{"compound": "CdSnZn2Te4", "space_group": "Aem2", "method": "SevenNet-l3i5 (machine-learned potential)", "mean atomic volume [A^3/atom]": 34.9}
{"compound": "MnIr3Al2", "space_group": "P-3m1", "method": "PBEsol+SOC", "density of states within about 0.2 eV of the Fermi energy [states/eV per atom]": 0.371, "highest spin magnetic moment among all atomic sites [μ_B]": 3.371, "maximum absolute site-resolved orbital moment m_orb [μ_B]": 0.076}
{"compound": "Ce2MnRuSi2", "space_group": "P-4m2", "method": "mBEEF", "density of states within about 0.2 eV of the Fermi energy [states/eV per atom]": 1.340}
{"compound": "Hf2ZrTiN4", "space_group": "C2/m", "system": "-1% uniaxial strain along [100]", "method": "r²SCAN", "mean atomic volume [A^3/atom]": 11.2}
{"compound": "Sc2InGaO6", "space_group": "R3", "method": "MACE-MPA-0 (machine-learned potential)", "remark": "without LO-TO splitting", "highest phonon wavenumber at q = 0 (without LO–TO splitting) [1/cm]": 617}
{"compound": "WCo6Al5", "space_group": "Cmmm", "system": "spins ferromagnetic", "method": "r²SCAN", "net magnetization [μ_B/atom]": 0.29}
{"compound": "Nb3Ru5Ni4", "space_group": "Pmmm", "system": "-2% biaxial strain in the (100) plane", "method": "r2SCAN+rVV10+SOC", "calculated band gap Eg [eV]": 0.00}
{"compound": "CaCu2TiS4", "space_group": "I222", "system": "at 3 GPa", "method": "mTASK", "remark": "doubtful: so small a gap may close between the k-points", "onset energy of strong light absorption (abs. coeff. 10/μm) [eV]": 1.431, "reflectance at 589 nm [%]": 28.26, "real part of the complex refractive index at 589 nm": 3.020, "extinction coefficient k at 589 nm": 0.824, "real part of the complex refractive index at 193 nm": 1.798, "extinction coefficient k at 193 nm": 1.403}
{"compound": "MgVF6", "space_group": "I4/mmm", "method": "PBEsol", "density of states within about 0.4 eV of the Fermi energy [states/eV per atom]": 0.506, "spin polarisation near the Fermi level [%]": 99.79, "highest spin magnetic moment among all atomic sites [μ_B]": 0.963}
{"compound": "In3Ag2Co2Sb3", "space_group": "P3m1", "method": "r²SCAN", "mean atomic volume [A^3/atom]": 21.3}
{"compound": "MoB", "space_group": "I41/amd", "system": "at 4 GPa", "method": "r²SCAN", "mean atomic volume [A^3/atom]": 10.2, "expt.": "MoB (I41/amd) at ambient pressure: volume = 10.23 Å³/atom (diffraction)"}
{"compound": "γ-GaSe", "space_group": "R3m", "method": "vdW-DF3-opt1", "mean atomic volume [A^3/atom]": 24.3, "expt.": "GaSe (P63/mmc): volume = 24.13 Å³/atom (diffraction)"}
{"compound": "Cu2Bi2HfO4SeS", "space_group": "Cmcm", "method": "r²SCAN", "me* [mₑ]": 0.25}
{"compound": "PtCu3", "space_group": "Pm-3m", "system": "+1% biaxial strain in the (110) plane", "method": "EAM (force field)", "mean atomic volume [A^3/atom]": 11.9}
{"compound": "CeZnPO", "space_group": "R-3m", "system": "-0.75% biaxial strain in the (10-10) plane", "method": "mBEEF", "density of states within about 0.2 eV of the Fermi energy [states/eV per atom]": 0.323, "spin polarisation near the Fermi level [%]": 100, "highest spin magnetic moment among all atomic sites [μ_B]": 0.901}
{"compound": "Zr6MnSn2", "space_group": "P-62m", "method": "r²SCAN", "mean atomic volume [A^3/atom]": 21.5}
{"compound": "Ta8Ge", "space_group": "I4/mmm", "system": "on the lattice of Ta8In", "method": "PET-OMat-S (machine-learned potential)", "bulk modulus K [GPa]": 152}
{"compound": "SrGa4Ge3", "space_group": "P4/mmm", "method": "r²SCAN", "mean atomic volume [A^3/atom]": 21.7}
{"compound": "CrOs3Al2", "space_group": "Cmmm", "method": "SOGGA11", "net magnetization [μ_B/atom]": 0.00}
{"compound": "Cs2GeBr3Cl2I", "space_group": "Cm", "method": "HSE06", "calculated band gap Eg [eV]": 1.50}
{"compound": "hexagonal-diamond Ge", "space_group": "P63/mmc", "method": "GFN1-xTB (tight binding)", "lowest zone-center optical phonon frequency (negative if imaginary) [1/cm]": 48.73}
{"compound": "ZnBiAlSeTe3", "space_group": "P1", "method": "AK13", "remark": "doubtful", "directionally averaged hole effective mass (harmonic mean) [mₑ]": 0.493}
{"compound": "Y2Ni3ZnGe4", "space_group": "P-4m2", "system": "at 16 GPa", "method": "r²SCAN", "lattice parameter a [angstrom]": 3.909, "cell parameter along the c axis [angstrom]": 9.572, "crystal density [g/cm^3]": 8.056, "average distance from each atom to its closest neighbor [angstrom]": 2.421, "d_min(Ge–first shell) [angstrom]": 2.236, "first-shell Ge bond distance (max.) [angstrom]": 2.386}
{"compound": "MgCdCoAs2O8", "space_group": "P1", "system": "-0.8% biaxial strain in the (001) plane", "method": "PBEsol", "remark": "doubtful", "me* [mₑ]": 7.50}